cubic Sn₂Cu (space group Fm3̄m)
functional: PET-OMat-S (machine-learned potential)
B_0: 66 GPa

trigonal In₅GaTe₂Se₄ (space group P3m1)
functional: PET-OMAD-S+D3(BJ) (machine-learned potential)
B_0: 33 GPa

cubic Ru₃Pt (space group Pm3̄m)
functional: PBE
B_0: 299 GPa

rhombohedral BaSrZr₂O₆ (space group R3m)
functional: rigid-ion Morse (force field)
remark: doubtful
B_0: 181 GPa

tetragonal In₅P₃Bi₂ (space group I4̄m2)
functional: SevenNet-0 (machine-learned potential)
remark: doubtful: it relaxed to a cell whose proportions differ from the given one's by over 8%
B_0: 41 GPa

Cu (space group Fm-3m)
functional: revPBE
B_0: 130 GPa
lab value: bulk modulus = 140 GPa (cold-drawn)

Al5P4As (space group Imm2)
functional: PET-OMat-S+D3(BJ) (machine-learned potential)
B_0: 85 GPa

Pt
functional: LDA
B_0: 307 GPa
lab value: bulk modulus = 277 GPa (fcc)

monoclinic TaMoCo₃Ni₃ (space group Pm)
functional: PET-OMat-S (machine-learned potential)
B_0: 229 GPa

GeSi9 (space group I-4)
functional: PET-OMat-S (machine-learned potential)
B_0: 84 GPa

orthorhombic PdNi₃ (space group Cmmm)
functional: PBEsol
B_0: 216 GPa

monoclinic NbHfGa₆ (space group C2/m)
functional: PET-MAD-S 1.6 (machine-learned potential)
B_0: 101 GPa

monoclinic ZrHf₅N₆ (space group C2/m)
functional: SevenNet-0 (machine-learned potential)
B_0: 275 GPa

CdHgSe2 (space group R3m)
functional: PBE
B_0: 44 GPa

Mo
functional: RPBE
B_0: 258 GPa
lab value: bulk modulus = 271 GPa

trigonal Cu₂InAlO₄ (space group P3̄m1)
functional: PBE
B_0: 138 GPa

monoclinic InGa₃N₃As (space group Cm)
functional: LDA
B_0: 130 GPa

orthorhombic K₂LiSb (space group Cmcm)
functional: PET-OMAD-S (machine-learned potential)
B_0: 15 GPa

cubic perovskite GeTiO₃
functional: PBEsol
B_0: 197 GPa

tetragonal ZrCrN₂ (space group P4/mmm)
functional: SevenNet-l3i5 (machine-learned potential)
B_0: 227 GPa

tetragonal Sc₂AsPO₈ (space group I4̄m2)
functional: SevenNet-0+D3(BJ) (machine-learned potential)
B_0: 155 GPa

orthorhombic IrCo₂Ni (space group Pmm2)
functional: PET-OMat-S (machine-learned potential)
B_0: 188 GPa

D022 TiAl₃
functional: PBEsol
B_0: 112 GPa
lab value: bulk modulus = 97 GPa (ultrasonic pulse echo)

In2PAs (space group P-4m2)
functional: PET-OMAD-S+D3(BJ) (machine-learned potential)
B_0: 64 GPa

ZrHf2C2N (space group P3m1)
functional: MACE-MPA-0 (machine-learned potential)
B_0: 272 GPa

beta-Si₃N₄
functional: PET-OMAD-S (machine-learned potential)
B_0: 236 GPa
lab value: bulk modulus = 236 GPa (β)

monoclinic CsH₂AsO₄ (space group P2₁)
functional: MACE-MPA-0 (machine-learned potential)
B_0: 16 GPa

tetragonal Sc₂YAlN₄ (space group P4/mmm)
functional: PET-OMat-S+D3(BJ) (machine-learned potential)
B_0: 187 GPa

tetragonal HfZrB₂ (space group P4/mmm), lattice parameters set to HfZrC₂ values
functional: PBE
B_0: 259 GPa

B2 RuAl (space group Pm3̄m)
functional: PBE
B_0: 205 GPa
lab value: bulk modulus = 208 GPa

cubic IrIn₆Si₂O₈ (space group Fm3̄m)
functional: SevenNet-0 (machine-learned potential)
B_0: 87 GPa

monoclinic CdIn₂Se₂Te₂ (space group C2)
functional: PBEsol+D3(BJ)
B_0: 38 GPa